DFT results

With r²SCAN+U, we obtain for Cd4CrPaO8 (R3m) an average volume per atom of 14.0 Å³/atom. With DFT (r2SCAN), we obtain for PbC4NH5S2 (P-1) an elastic tensor component C44 of 8.8 GPa, an elastic tensor component C55 of 8.4 GPa, an elastic tensor component C66 of 8.7 GPa, an elastic tensor component C14 of -1.2 GPa, an elastic tensor component C15 of -3.1 GPa and an elastic tensor component C16 of -4.5 GPa. Calculations on Ba3CaLa2Te6 (C2/m) with r²SCAN+rVV10 yield a NN Ca–Te separation of 3.22 Å, a NN La–Te separation of 3.26 Å and a NN Ba–Te separation of 3.44 Å. With r²SCAN+rVV10, we obtain for RbLiThTe3 (Cmcm) a magnitude of the Li quadrupole coupling constant of 0.035 MHz, a max. NQR freq. (Li) of 0.019 MHz, an electric field gradient Vzz at Th of -7.45 ×10²¹ V/m², a η of the EFG at Th of 0.96, a magnitude of the Th quadrupole coupling constant of 560 MHz and a max. NQR freq. (Th) of 149 MHz. Calculations on LaCu2Al2 (I4/mmm) with DFT (r2SCAN) yield an elastic shear modulus of 41.4 GPa, a Young's modulus (Y) of 108 GPa, a Poisson's ratio of 0.30, a density of 5.70 g/cm³, a bulk modulus of 89.8 GPa and a universal anisotropy of 0.85. Calculations on NbAl2 (Cmmm) with DFT (r2SCAN) yield an Al–Al nearest-neighbor distance of 2.69 Å and a NN Nb–Al separation of 2.71 Å. Calculations on ordered Hf0.125Zr0.75Ti0.125 (Amm2) with DFT (r2SCAN) yield an average volume per atom of 22.6 Å³/atom. Calculations on Pd7AgAs2 (I4/mmm) with DFT (r2SCAN) yield a ρλ along the worst axis of 17.2 ×10⁻¹⁶ Ω m². Calculations on TlBr2F (C2/m) with r²SCAN+rVV10 shifted to the HSE06 gap yield a RI at 589 nm (along b) of 2.01, a refractive index at 589 nm in a direction 52° from the a axis of 2.13 and a n(589 nm) at 34° from c of 2.25. Calculations on YPd4In2Ga (R-3m) with DFT (r2SCAN) yield a bare Drude plasma energy of 5.59 eV, a minimum Drude plasma frequency over polarization directions of 4.93 eV, a lowest plasmon energy ħω_pl of 12.31 eV, a Q_LSP (−ε′/ε″) at 633 nm of 0.55, an opaque-surface solar absorptance α_sol of 36 % and a luminous transmittance T_lum for a 10 nm thin film of 41 %. When Hf (P63/mmc) is measured, the volume is 22.38 Å³/atom (diffraction). With DFT (r2SCAN), we obtain for hcp Hf (P63/mmc) an average volume per atom of 22.4 Å³/atom. Calculations on Ta2Nb3Mo4 (P-3m1) with DFT (r2SCAN) yield a density of states at the Fermi level of 0.63 per eV per atom. With DFT (r2SCAN), we obtain for NbNiPt5 (P4/mmm) an average volume per atom of 15.6 Å³/atom. Calculations on stannite Cu2MgSnS4 with r²SCAN shifted to the HSE06 gap yield a calculated energy difference ΔE (absorption onset minus band gap) of 0.03 eV, a threshold energy for direct absorption of 10 per micrometer of 2.41 eV, a 589 nm absorption coefficient due to k-conserving transitions of 6.4 per μm and a maximum theoretical PV efficiency for a 0.5-micrometer-thick absorber (direct absorption only) of 30.8 %. With r²SCAN+rVV10, we obtain for Rb4(O2)Br3 (C2/c) a magnetic moment of 0.11 Bohr magnetons per atom. Calculations on Eu3GaP3 (Cmce) with hybrid DFT (HSE06) yield a calculated single-spin-channel band gap of 1.29 eV.